First-principles data

PBEsol gives a neutral Pt-on-Co antisite (next to 8 Al, 1 Co and 1 Rh) in RhPtCo3Al10 intermetallic in Pm (30-atom supercell, referenced to the pure elements) an energy of formation of -0.6 eV.
optB88-vdW predicts that a neutral Te-on-Sb antisite in rhombohedral antimony telluride in R-3m (35-atom supercell, Sb-rich conditions) (remark: doubtful: it includes the strain energy of another functional's geometry) has an energy of formation of 1.1 eV.
PET-OMat-S (machine-learned potential) gives the neutral Ca vacancy in CsCaCl3 (cesium calcium chloride) in Cmmm (30-atom supercell, -1.5% in-plane biaxial strain, (110)-oriented in the ordered crystal's frame, pure-element reservoirs) an energy of formation of 9.6 eV.
PBEsol predicts that a neutral C-on-Si antisite (site 2 of 4) in Si4CGe3 in R3m (32-atom supercell, referenced to the pure elements) has an energy of formation of 1.6 eV.
SevenNet-l3i5 (machine-learned potential) predicts that the neutral O vacancy (next to 3 Mg and 1 Ti) in Mg4ZrTiO8 (magnesium zirconium titanium oxide) in C2/m (28-atom supercell, referenced to the pure elements) has an energy of formation of 6.1 eV.
vdW-DF-cx predicts that neutral C in an interstitial position in rutile-type ruthenium dioxide (24-atom supercell, Ru-rich conditions) (remark: doubtful: it includes the strain energy of another functional's geometry) has an energy of formation of 3.2 eV.
PBE predicts that a neutral Cd vacancy (site 2 of 5) in Cd5STe4 in Cm (30-atom cell, from the pure elements) has an energy of formation of 2.7 eV.
MACE-MPA-0+D3(BJ) (machine-learned potential) predicts that the neutral S vacancy (site 2 of 4) in MgS (magnesium sulfide) in P6_3mc (48-atom supercell, Mg-rich conditions) has an energy of formation of 1.8 eV.
PET-MAD-S 1.6 (machine-learned potential) gives a neutral Si-on-Ge antisite in ordered Si0.5Ge0.125Sn0.375 in R3m (32-atom supercell, referenced to the pure elements) an energy of formation of 0.2 eV.
PBE predicts that a neutral Au-on-Y antisite in YAuPb intermetallic in F-43m (24-atom supercell, referenced to the pure elements) has an energy of formation of 3.4 eV.
PBE predicts that neutral O in an interstitial position in TiSi2TaC4 in P3m1 (32-atom supercell, referenced to the pure elements) has an energy of formation of -1.6 eV.
PBE gives a neutral As-on-Al antisite in GaAl2As3 (gallium aluminum arsenide) in C2/m (30-atom supercell, referenced to the pure elements) (remark: doubtful: it includes the strain energy of another functional's geometry) an energy of formation of 0.8 eV.
PBE gives the neutral Ge vacancy in GeSi2O6 in C2 (36-atom supercell, referenced to the pure elements) (remark: doubtful: it includes the strain energy of another functional's geometry) an energy of formation of 12.1 eV.
PBE predicts that neutral Cu in an interstitial position in In2GaAlO6 (indium gallium aluminum oxide) in P-6m2 (30-atom supercell, referenced to the pure elements) (remark: doubtful: it includes the strain energy of another functional's geometry) has an energy of formation of 4.4 eV.
AM05 predicts that a neutral Zn interstitial in Zn2SiO4 (zinc silicate) in I-42d (28-atom supercell, referenced to the pure elements) (remark: doubtful: it includes the strain energy of another functional's geometry) has an energy of formation of 3.7 eV.
RPBE gives a neutral Te-on-Se antisite (3-fold site) in a sheet of GeSb2Se2Te2 (28-atom cell, from the pure elements) (remark: doubtful: it includes the strain energy of another functional's geometry) an energy of formation of 0.1 eV.
PET-OMat-S (machine-learned potential) predicts that a neutral In vacancy (next to 1 In and 3 Se) in In3GaSe3S in P3m1 (32-atom cell, from the pure elements) (remark: doubtful: it includes the strain energy of another functional's geometry) has an energy of formation of 2.4 eV.
MACE-MPA-0+D3(BJ) (machine-learned potential) predicts that the neutral B vacancy in cristobalite-type boron phosphate in I-4 (48-atom supercell, referenced to the pure elements) has an energy of formation of 10.9 eV.
PBE+D4 gives a neutral Al vacancy in GaAlAsSb in R3m (under +0.8% of biaxial strain in the (0001) plane (on the ordered crystal's own axes), 28-atom cell, from the pure elements) (remark: doubtful) an energy of formation of 2.9 eV.
PET-OMat-S (machine-learned potential) gives the neutral N vacancy in zinc-blende scandium nitride (32-atom supercell, N-rich conditions) an energy of formation of 3.5 eV.
rev-vdW-DF2 predicts that the neutral N vacancy (site 1 of 2) in BN (boron nitride) in P-6m2 (48-atom supercell, B-rich conditions) has an energy of formation of 5.1 eV.
PET-OMat-S (machine-learned potential) predicts that a neutral Al interstitial in GaAlBi2 in P3m1 (36-atom cell, from the pure elements) has an energy of formation of 1.0 eV.
PBE gives the neutral O vacancy (next to 2 Hf and 1 Sn) in HfSnO4 (hafnium tin oxide) in Cmmm (24-atom supercell, referenced to the pure elements) an energy of formation of 4.5 eV.
PBE predicts that the neutral N vacancy (site 2 of 2) in TaMoN2 (tantalum molybdenum nitride) in P-3m1 (32-atom supercell, referenced to the pure elements) has an energy of formation of 2.3 eV.
PET-OMat-S (machine-learned potential) gives the neutral Si vacancy (site 3 of 4) in GeSi4C4Sn in P3m1 (30-atom supercell, referenced to the pure elements) an energy of formation of 5.9 eV.
PBE gives a neutral Al vacancy in SrAl2Si2 in P-3m1 (30-atom cell, from the pure elements) an energy of formation of 2.4 eV.
As measured, Nb (Im-3m) has a vacancy formation energy of 2.65 eV (by positron annihilation). GFN1-xTB (tight binding) gives a neutral lattice vacancy in Nb (niobium) in I4/mmm (biaxially strained by +1.5% in the (001) plane, supercell of 32 atoms, pure-element chemical potentials) an energy of formation of 0.5 eV.
MACE-MPA-0 (machine-learned potential) gives a neutral In vacancy in zinc-blende InAs in F-43m (32-atom cell, In-rich) an energy of formation of 1.8 eV.
PBE predicts that the neutral Ir vacancy in IrAuAg2 intermetallic in Pmm2 (32-atom supercell, referenced to the pure elements) has an energy of formation of -0.1 eV.
PET-OMat-S (machine-learned potential) predicts that a neutral Ga vacancy (next to 4 N) in Ga2NP in P3m1 (32-atom cell, from the pure elements) has an energy of formation of 4.5 eV.
PBEsol predicts that the neutral Ta vacancy in Ba2BiTaO6 (barium bismuth tantalum oxide) in R-3 (40-atom supercell, referenced to the pure elements) (remark: doubtful: it includes the strain energy of another functional's geometry) has an energy of formation of 12.2 eV.
r2SCAN gives the neutral Ru vacancy in CsCl-type ruthenium aluminide (32-atom supercell, Al-rich conditions) an energy of formation of 0.2 eV.